Computed values

[r²SCAN] AuCaSr2 (P4mm): phonon-limited basal-plane resistivity at 300 K = 18.86 micro-ohm cm, e-ph resistivity at 300 K (I ∥ c) = 15.14 micro-ohm cm, λe-ph = 0.189, conduction-electron mean free path at 300 K = 13.87 nm
[r²SCAN] Ta2V4W3 (P-3m1): phonon-limited basal-plane resistivity at 300 K = 14.96 micro-ohm cm, e-ph resistivity at 300 K (I ∥ c) = 16.78 micro-ohm cm, λe-ph = 0.651, conduction-electron mean free path at 300 K = 4.275 nm
[r²SCAN] ordered Hf0.5Zr0.5N (P6_3/mmc) (remark: doubtful): phonon-limited basal-plane resistivity at 300 K = 58.75 micro-ohm cm, e-ph resistivity at 300 K (I ∥ c) = 22.70 micro-ohm cm, λe-ph = 0.109, conduction-electron mean free path at 300 K = 23.61 nm
[r²SCAN] C2Nb4SiZn (P-6m2): phonon-limited basal-plane resistivity at 300 K = 81.28 micro-ohm cm, e-ph resistivity at 300 K (I ∥ c) = 100.1 micro-ohm cm, λe-ph = 0.477, conduction-electron mean free path at 300 K = 4.007 nm
[r²SCAN] TiW2 (I4/mmm): phonon-limited basal-plane resistivity at 300 K = 12.06 micro-ohm cm, e-ph resistivity at 300 K (I ∥ c) = 27.89 micro-ohm cm, λe-ph = 0.705, conduction-electron mean free path at 300 K = 5.865 nm
[r²SCAN] Ti2W2N3 (I4/mmm): phonon-limited basal-plane resistivity at 300 K = 23.10 micro-ohm cm, e-ph resistivity at 300 K (I ∥ c) = 19.70 micro-ohm cm, λe-ph = 0.620, conduction-electron mean free path at 300 K = 4.838 nm
[GGA-PBEsol] TiP-type AsZr: phonon-limited basal-plane resistivity at 300 K = 27.64 micro-ohm cm, e-ph resistivity at 300 K (I ∥ c) = 40.42 micro-ohm cm, λe-ph = 0.216, conduction-electron mean free path at 300 K = 9.712 nm; vs experiment: resistivity 393 μΩ cm (powder, 300 K, four-lead)
[r²SCAN] Rh2PdSi2 (P4/mbm): phonon-limited basal-plane resistivity at 300 K = 22.56 micro-ohm cm, e-ph resistivity at 300 K (I ∥ c) = 12.61 micro-ohm cm, λe-ph = 0.349, conduction-electron mean free path at 300 K = 8.319 nm
[r²SCAN] Ir2PdSi2 (P4/mbm), at the lattice parameters of Co2PdSi2: phonon-limited basal-plane resistivity at 300 K = 11.15 micro-ohm cm, e-ph resistivity at 300 K (I ∥ c) = 7.663 micro-ohm cm, λe-ph = 0.262, conduction-electron mean free path at 300 K = 13.86 nm
[r²SCAN] HfNi2P2 (P-3m1), at the lattice parameters of TaNi2P2: phonon-limited basal-plane resistivity at 300 K = 20.60 micro-ohm cm, e-ph resistivity at 300 K (I ∥ c) = 19.57 micro-ohm cm, λe-ph = 0.554, conduction-electron mean free path at 300 K = 4.538 nm
[r²SCAN] Zr3Nb2MoN6 (P3m1) (remark: doubtful): phonon-limited basal-plane resistivity at 300 K = 116.6 micro-ohm cm, e-ph resistivity at 300 K (I ∥ c) = 362.9 micro-ohm cm, λe-ph = 1.279, conduction-electron mean free path at 300 K = 1.233 nm
[r²SCAN] AgCuPt (P3m1): phonon-limited basal-plane resistivity at 300 K = 3.593 micro-ohm cm, e-ph resistivity at 300 K (I ∥ c) = 4.665 micro-ohm cm, λe-ph = 0.179, conduction-electron mean free path at 300 K = 25.74 nm
[GGA-PBEsol] AuGaHf4 (I422) (remark: doubtful): phonon-limited basal-plane resistivity at 300 K = 185.7 micro-ohm cm, e-ph resistivity at 300 K (I ∥ c) = 53.17 micro-ohm cm, λe-ph = 0.969, conduction-electron mean free path at 300 K = 1.389 nm
[r²SCAN] BaPtSnGe2 (I4mm): phonon-limited basal-plane resistivity at 300 K = 15.41 micro-ohm cm, e-ph resistivity at 300 K (I ∥ c) = 27.05 micro-ohm cm, λe-ph = 0.396, conduction-electron mean free path at 300 K = 9.904 nm
[r²SCAN] CoGa3La (I4mm), at the lattice parameters of LaCoSi3: phonon-limited basal-plane resistivity at 300 K = 39.95 micro-ohm cm, e-ph resistivity at 300 K (I ∥ c) = 71.72 micro-ohm cm, λe-ph = 0.822, conduction-electron mean free path at 300 K = 3.035 nm
[r²SCAN] BaCu2Ni (R3m), at the lattice parameters of BaIr2Ni: phonon-limited basal-plane resistivity at 300 K = 8.964 micro-ohm cm, e-ph resistivity at 300 K (I ∥ c) = 45.26 micro-ohm cm, λe-ph = 0.230, conduction-electron mean free path at 300 K = 11.31 nm
[r²SCAN] In2Pd3Zn (P4/mmm), at the lattice parameters of Mg2Pd3Zn: phonon-limited basal-plane resistivity at 300 K = 8.200 micro-ohm cm, e-ph resistivity at 300 K (I ∥ c) = 7.842 micro-ohm cm, λe-ph = 0.369, conduction-electron mean free path at 300 K = 15.11 nm
[r²SCAN] AlCu6Rh (P4/mmm): phonon-limited basal-plane resistivity at 300 K = 6.076 micro-ohm cm, e-ph resistivity at 300 K (I ∥ c) = 7.412 micro-ohm cm, λe-ph = 0.134, conduction-electron mean free path at 300 K = 23.53 nm
[GGA-PBEsol] HfMgB4 (P6/mmm), 2 + 2 superlattice: phonon-limited basal-plane resistivity at 300 K = 6.146 micro-ohm cm, e-ph resistivity at 300 K (I ∥ c) = 25.45 micro-ohm cm, λe-ph = 0.362, conduction-electron mean free path at 300 K = 30.64 nm
[r²SCAN] Ba2CuGe2Zn (P-6m2), at the lattice parameters of Ba2CuZnSn2: phonon-limited basal-plane resistivity at 300 K = 60.23 micro-ohm cm, λe-ph = 0.493, conduction-electron mean free path at 300 K = 4.437 nm
[GGA-PBEsol] Hf2VNbN4 (P3m1), on the lattice of Hf2TaNbN4: phonon-limited basal-plane resistivity at 300 K = 66.91 micro-ohm cm, e-ph resistivity at 300 K (I ∥ c) = 62.79 micro-ohm cm, λe-ph = 0.484, conduction-electron mean free path at 300 K = 2.989 nm
[r²SCAN] BaCu2LaZn2 (P-3m1): phonon-limited basal-plane resistivity at 300 K = 25.52 micro-ohm cm, e-ph resistivity at 300 K (I ∥ c) = 69.15 micro-ohm cm, λe-ph = 0.526, conduction-electron mean free path at 300 K = 5.029 nm
[r²SCAN] TaTiW6 (P4/mmm): phonon-limited basal-plane resistivity at 300 K = 5.594 micro-ohm cm, e-ph resistivity at 300 K (I ∥ c) = 5.499 micro-ohm cm, λe-ph = 0.223, conduction-electron mean free path at 300 K = 16.95 nm
[r²SCAN] Hf2BSe (P63/mmc), on the lattice of Hf2CSe: phonon-limited basal-plane resistivity at 300 K = 17.54 micro-ohm cm, e-ph resistivity at 300 K (I ∥ c) = 63.19 micro-ohm cm, λe-ph = 0.354, conduction-electron mean free path at 300 K = 6.787 nm